Simulation summary

Calculations on Sr2AgAuO4 [C2/m] with CAM-B3LYP yield a min. optical phonon freq. at Γ (imag. as negative) of 75.67 cm^-1.
Calculations on GaAlIn4P2As4 [Cm, No. 8] ((001) plane strained biaxially by -0.75%) with r²SCAN+SOC yield a calculated bandgap of 0.60 eV.
With HSE06 hybrid DFT, we obtain for MnSiAl [P4_2/mmc, No. 131] (remark: doubtful) a formation energy of 0.12 eV atom⁻¹.
Calculations on Mn3Nb2Sc [P4/mmm, No. 123] with HSE06 hybrid DFT (remark: doubtful: the run may have ended in a false, metastable or unconverged electronic or spin state; without LO-TO splitting) yield a highest Γ-point phonon frequency of 295 cm^-1.
With DFT (PBEsol), we obtain for SrSF6 [C2, No. 5] (lattice fixed to that of BaSF6) an avg. NN distance at the Sr site (10 neighbors) of 2.780 Å.
Calculations on Ga5N2As3 [R3m, No. 160] with r²SCAN+SOC yield an average volume per atom of 18.0 A^3/atom.
With DFT (PBEsol), we obtain for ZnRhTi [C2/c, No. 15] an average volume per atom of 14.1 A^3/atom.
Calculations on rock-salt InP [Fm-3m] with r2SCAN meta-GGA (remark: without LO-TO splitting) yield a highest Γ-point phonon frequency of 159 cm^-1. In experiments on InP (zinc blende, F-43m), the highest zone-centre phonon is 305 cm⁻¹ (single crystal, 300 K, Raman scattering).
Calculations on Au3PdHf2 [P4mm, No. 99] with DFT (PBEsol) yield a basal-plane ρλ of 16.54 10⁻¹⁶ Ω m², a (ρλ)_c of 141.3 10⁻¹⁶ Ω m² and a ν (Hill average) of 0.331.
Calculations on InRh2Zn [Fm-3m, No. 225] with TM yield a calculated bandgap of 0.00 eV.
With r2SCAN meta-GGA, we obtain for Sc2O3 [P63/mmc] (on the lattice of In2O3) (remark: without LO-TO splitting) a highest Γ-point phonon frequency of 600 cm^-1. Experiment gives unstrained Sc2O3 (Ia-3) a highest zone-centre phonon of 669 cm⁻¹ (powder, Raman).
With MACE-MPA-0 (machine-learned potential), we obtain for CdSb2 [I4_122, No. 98] ((110) plane strained biaxially by +1.5%) (remark: without LO-TO splitting) a highest Γ-point phonon frequency of 151 cm^-1.
With SevenNet-l3i5 (machine-learned potential), we obtain for anti-CdI2-type Ti2O (uniaxially strained by -2% along [1-100]) (remark: without LO-TO splitting) a highest Γ-point phonon frequency of 392 cm^-1.
With MS1, we obtain for Zn4MgSr [P6/mmm, No. 191] a density of states N(E) averaged over approximately E_F ± 0.2 eV of 0.371 states/eV per atom.
With r2SCAN meta-GGA, we obtain for Cu2RhSc [P4/mmm, No. 123] (remark: doubtful) a total EPC strength λ of 0.107.
Calculations on CdZn2HgSSe3 [Cm, No. 8] ((001) plane strained biaxially by +0.75%) with BEEF-vdW yield an E(ε) − E(0) of 0.503 meV atom⁻¹ and a direction-averaged in-plane stress σ_ip (positive for tension) of 0.485 GPa.
Calculations on A15 PtTi3 ([001]–[110] shear strain: +3%) with revTPSS yield a density of states N(E) averaged over approximately E_F ± 0.2 eV of 1.229 states/eV per atom.
Calculations on BiGaSe [P2_1/m, No. 11] (lattice fixed to that of AlBiSe) with r²SCAN+D3(BJ) yield a min. optical phonon freq. at Γ (imag. as negative) of 42.95 cm^-1.
Calculations on MgSiO3 [R3c, No. 161] with PET-OMat-S (machine-learned potential) (remark: without LO-TO splitting) yield a highest Γ-point phonon frequency of 813 cm^-1. In the lab, MgSiO3 (R-3) shows a highest zone-centre phonon of 802 cm⁻¹ (powder, 293 K, Raman spectroscopy).
With r2SCAN meta-GGA, we obtain for CoCuP [F-43m, No. 216] a theoretical density of 6.999 g/cm³, a mean distance to the closest neighbouring atom of 2.278 Å, a lattice parameter along the a axis of 5.261 Å and an avg. NN distance at the Cu site (4 neighbors) of 2.278 Å.
Calculations on Cd2Si2PSbAs2 [C2, No. 5] (+2% strain along [010], no Poisson relaxation) with r²SCAN0 yield a calculated direct gap E_g,dir of 2.057 eV, an E(ε) − E(0) of 3.282 meV atom⁻¹ and a uniaxial stress σ (positive in tension) of 2.143 GPa.
With SevenNet-l3i5 (machine-learned potential), we obtain for VGdO4 [I4_1/amd, No. 141] (remark: without LO-TO splitting) a highest Γ-point phonon frequency of 849 cm^-1. In experiments on VGdO4 (I41/amd), the highest zone-centre phonon is 884 cm⁻¹ (Raman).
With r2SCAN meta-GGA, we obtain for SbFeO3 [Pm, No. 6] (remark: not the ground state; doubtful) an orientationally averaged effective hole mass (harmonic average) of 1.378 m₀.
With SevenNet-0 (machine-learned potential), we obtain for NaLi2AuI4 [I-42m] a formation energy of -1.02 eV atom⁻¹.
With evGW0@r²SCAN, we obtain for MnKCsF2Cl4 [I-4m2, No. 119] a calculated bandgap of 4.58 eV.
With r2SCAN meta-GGA, we obtain for MoSi2-type AlAu2 ((110)-plane biaxial strain: +3%, cell clamped out of plane) a mean distance to the closest neighbouring atom of 2.748 Å, a shortest Al nearest-neighbour distance of 2.748 Å and a d_max from Al to its first coordination shell of 3.395 Å.
With DFT (PBEsol), we obtain for La2O2Se [I4/mmm, No. 139] ((001) plane strained biaxially by +1%) a calculated direct gap E_g,dir of 2.546 eV.
With HSE06 hybrid DFT, we obtain for ZrAg3KSe4 [P-43m, No. 215] (uniaxially strained by -0.8% along [110]) a theoretical density of 4.612 g/cm³, a mean distance to the closest neighbouring atom of 2.662 Å, a shortest Se nearest-neighbour distance of 2.527 Å, a d_max from Se to its first coordination shell of 3.125 Å and a mean transverse normal strain of 0.344 %.
With WC, we obtain for MgCa2Te3 [P-3m1, No. 164] a conduction-band effective mass of 0.37 m₀.
With PET-MAD-S 1.6 (machine-learned potential), we obtain for Sn2GeSi5 [P-42m, No. 111] (+4.5% strain along [110], no Poisson relaxation) an E(ε) − E(0) of 17.99 meV atom⁻¹ and a uniaxial stress σ (positive in tension) of 5.293 GPa.
Calculations on 2H-SnS2 ([0001]–[11-20] shear strain: +3.6%) with DD-r²SCANH yield a calculated bandgap of 2.49 eV. Experimentally, unstrained SnS2 (P-3m1) has a band gap of 2.17 eV.
Calculations on In2YNaBr6 [R3, No. 146] with r2SCAN meta-GGA yield a min. optical phonon freq. at Γ (imag. as negative) of 29.08 cm^-1, an average electronic part of the relative permittivity of 3.708, a polarization-averaged long-wavelength refractive index of 1.926 and an optical anisotropy Δn (n_e − n_o) of -0.034.